According to hybrid DFT (HSE06), RbZnI3(001) (No. 12) (11.7 Å film) has a valence band maximum below the vacuum level of 6.62 eV.
According to PET-OMat-S+D3(BJ) (machine-learned potential), a neutral Se vacancy (site 3 of 7) in In2Ga6Se7S (P3m1) (48-atom cell, from the pure elements) has a ΔE_f of 2.86 eV.
According to hybrid DFT (HSE06), Zr3S (Cmcm) (remark: doubtful: it includes the strain energy of another functional's geometry) has a heat of formation of -0.92 eV atom⁻¹.
At the hybrid DFT (HSE06) level, PtCu6 (R-3) shows an average volume per atom of 12.5 A^3/atom.
According to DFT-PBEsol, Mg4In2N(110) (No. 141) (6.2 Å film) has an electron work function of 3.75 eV.
According to DFT-PBEsol, Na2PdSe2(100) (No. 36) (3.7 Å film) has an electron affinity (EA) of 2.89 eV.
According to hybrid DFT (HSE06), SnGe3Te4 (No. 160) has a theoretical largest energy gap near the Fermi level of 0.312 eV and a theoretical HOMO-LUMO gap of 0.312 eV.
At the PBEsol+DMFT level, an isolated sheet of WMoS4 (No. 35) (2 layers) shows a largest local d moment surviving at long times in the paramagnet of 0.020 μ_B and a largest unscreened (instantaneous) d-shell local moment of 1.720 μ_B.
According to DFT (r2SCAN), the neutral point defect Al_{i} in Ga5AlSb6 (No. 6) (24-atom cell, from the pure elements) (remark: doubtful) has a ΔE_f of 1.95 eV.
At the hybrid DFT (HSE06) level, Ru substituting for In in wurtzite InP (P63mc) (1 in 24) shows a theoretical largest energy gap near the Fermi level of 1.204 eV and a theoretical HOMO-LUMO gap of 0.000 eV. As measured, InP (P63mc) has a band gap of 1.42 eV (nanostructure, 300 K, photoluminescence).
At the DFT-PBEsol level, a (10-10)-oriented film of La3CoAl3Si2 (about 12 Å thick (on the ordered crystal's own axes), with Sc for the outermost La) shows a theoretical band gap E_g of 0.00 eV.
At the hybrid DFT (HSE06) level, a (10-10)-oriented film of Mn3Cu4Ge2 (about 12 Å thick (on the ordered crystal's own axes), with Ni for the outermost Cu) (remark: doubtful) shows an electron work function of 4.39 eV.